Q: What does RPBE give for CCa3Te in Pm-3m, #221 (-2.25% uniaxial strain along [001], other dimensions held)?
A: The softest optical mode frequency at q = 0 (negative if unstable) is 66.74 cm-1.

Q: What does MACE-MPA-0 (machine-learned potential) give for InNaTe2 in I4/mcm, #140 (at 0.5 GPa)?
A: The atomic volume is 31.7 Å³ per atom.
In experiments on InNaTe2 (I4/mcm) at ambient pressure, the volume is 31.53 Å³/atom (diffraction).

Q: What does CHGNet 0.3.0 (machine-learned potential) give for NbWIr6 in P-6m2?
A: The atomic volume is 15.0 Å³ per atom.

Q: What does GW (G0W0 from PBEsol) give for wurtzite gallium monophosphide in P6_3mc, #186 (-2% biaxial strain in the (10-10) plane)?
A: The calculated smallest direct gap is 1.918 eV.
In experiments on GaP (P63mc), the band gap is 2.19 eV (nanostructure, film, 10 K, photoluminescence excitation).

Q: What does AM05 give for In4O4SeS in P-6m2 (+1% biaxial strain in the (0001) plane, other dimensions held)?
A: The strain energy E_s is 2.576 meV per atom and the mean biaxial stress (tension positive) is 2.557 GPa.

Task: estimate the rVV10 result for WPtSe4 in P2/m.
Answer: atomic volume 22.6 Å³ per atom

Task: estimate the AM05 result for AgCoCu in P3m1, #156 (+1.5% shear strain between [11-20] and [0001]).
Answer: DOS within ~0.4 eV of E_F 0.869 states/eV per atom and maximum local spin moment 1.618 μ_B

Task: estimate the PBEsol result for CsCl-type rubidium iodide (+2% biaxial strain in the (001) plane, other dimensions held) (remark: without LO-TO splitting).
Answer: top zone-centre optical mode 55 cm-1
Experiment gives RbI (Fm-3m) a highest zone-centre phonon of 76 cm⁻¹ (film, far-infrared transmission).

Task: estimate the PBE+U result for GeO6TiZn2 in R3, #146 (on the lattice of Zn2SnGeO6).
Answer: effective mass of electrons 0.38 mₑ

Q: What does PBE give for MgPb4SnTe6 in P-3m1, #164 (on the lattice of Pb4CdSnTe6)?
A: The bulk modulus K is 38 GPa.

Task: estimate the PBE+U result for Mn6MoO12 in R-3.
Answer: cell parameter a 9.270 Å and lattice parameter c 8.268 Å

Task: estimate the PBE+D3(BJ) result for AuInO in Cmme, #67 (at 6 GPa).
Answer: DOS within ~0.2 eV of E_F 0.100 states/eV per atom

Q: What does SevenNet-0 (machine-learned potential) give for MgTe2Zn in P3m1, #156?
A: The formation energy is -0.69 eV atom⁻¹.

Task: estimate the PET-OMAD-S (machine-learned potential) result for dipotassium disilicate in I4_1/a, #88 (-1% biaxial strain in the (110) plane).
Answer: atomic volume 16.3 Å³ per atom
When unstrained K2Si2O5 (Cc) is measured, the volume is 15.15 Å³/atom (150 K, diffraction).

Task: estimate the LDA (VWN) result for AsBrNb in P3m1, #156.
Answer: DOS within ~0.2 eV of E_F 0.716 states/eV per atom and average v_F 3.625 10⁵ m/s

Task: estimate the LDA+SOC result for Cd4S3Se in P-43m, #215 (+2% uniaxial strain along [110]).
Answer: effective mass of electrons 0.07 mₑ

Task: estimate the Stillinger-Weber (force field) result for STeZn2 in R3m, #160 (+0.8% biaxial strain in the (0001) plane).
Answer: softest optical mode frequency at q = 0 (negative if unstable) 84.82 cm-1

Task: estimate the optB88-vdW result for Tl2Ga2SbBi3 in Pm (remark: doubtful: it relaxed to a cell whose proportions differ from the given one's by over 8%).
Answer: atomic volume 31.8 Å³ per atom

Q: What does PBEsol give for MgCdZn2S4 in P3m1 (P3m1 order with 10% unlike pairs)?
A: The formation energy is -0.89 eV atom⁻¹.

Q: What does r2SCAN give for Ag3P7Sn in P2_1/m, #11 (+3% biaxial strain in the (001) plane)?
A: The cell parameter a is 6.569 Å, the b-axis length is 11.47 Å, the lattice parameter c is 6.481 Å, the density is 4.744 g/cm³, the mean NN distance is 2.327 Å and the smallest first-neighbour distance of tin is 2.670 Å.
In the lab, Ag3P7Sn (P21/m) shows a = 6.36, b = 11.071, c = 6.518 Å (diffraction structure determination, on the paper's own axes).

Q: What does PBE give for KLi2PS4 in I-42m, #121?
A: The formation energy is -0.98 eV atom⁻¹.

Q: What does rigid-ion Morse (force field) give for ilmenite-type magnesium metastannate?
A: The softest optical mode frequency at q = 0 (negative if unstable) is 166.3 cm-1.

Task: estimate the SevenNet-l3i5 (machine-learned potential) result for ScPb2SbO6 in Fm-3m (+3% biaxial strain in the (001) plane).
Answer: strain energy E_s 19.86 meV per atom and mean biaxial stress (tension positive) 7.318 GPa

Task: estimate the LDA result for I4MnPb in R-3m, #166 (remark: without LO-TO splitting).
Answer: top zone-centre optical mode 180 cm-1

Q: What does r2SCAN give for Ge2Si2TaTi in C2, #5?
A: The cell parameter a is 4.897 Å, the b-axis length is 8.492 Å, the lattice parameter c is 4.981 Å, the density is 7.905 g/cm³, the mean NN distance is 2.575 Å and the cell angle beta (conventional cell) is 119.2 degrees.

Task: estimate the PBEsol result for AlAs4Ga3 in P-4m2, #115 (+2% biaxial strain in the (001) plane, other dimensions held).
Answer: softest optical mode frequency at q = 0 (negative if unstable) 66.06 cm-1

Task: estimate the PBE result for KO6ScSn2 in Pmm2, #25 (+1.5% biaxial strain in the (010) plane).
Answer: cell parameter a 3.502 Å, b-axis length 7.755 Å, lattice parameter c 5.290 Å, density 4.825 g/cm³, mean NN distance 2.107 Å and smallest first-neighbour distance of tin 1.995 Å

Task: estimate the PBE result for O5TaV in I4mm, #107 (at 12 GPa).
Answer: atomic volume 15.9 Å³ per atom
In experiments on O5TaV (Pnma) at ambient pressure, the volume is 16.19 Å³/atom (diffraction).

Task: estimate the PBE result for Ga4HgS8Zn in C2, #5.
Answer: atomic volume 22.3 Å³ per atom

Q: What does rVV10 give for Co3Pd2Ni2 in R3m (remark: doubtful: it includes the strain energy of another functional's geometry)?
A: The formation energy is 0.09 eV atom⁻¹.

Q: What does rigid-ion Morse (force field) give for tetragonal SrSnO3 in I4/mcm (-3% biaxial strain in the (100) plane)?
A: The strain energy E_s is 24.86 meV per atom and the mean biaxial stress (tension positive) is -10.39 GPa.

Q: What does MS2 give for nitratine (NaNO3) in R-3c?
A: The calculated electronic band gap is 3.60 eV.